How well do first-principles methods describe Dy2Cu(SO4)2(TeO3)2 (P-1)?

### Volume
| source | value | notes |
|---|---|---|
| r²SCAN | 13.29 Å³/atom | calculated |
| r2SCAN+U | 13.31 Å³/atom | calculated |
| expt. | 13.32 Å³/atom | 100 K, diffraction |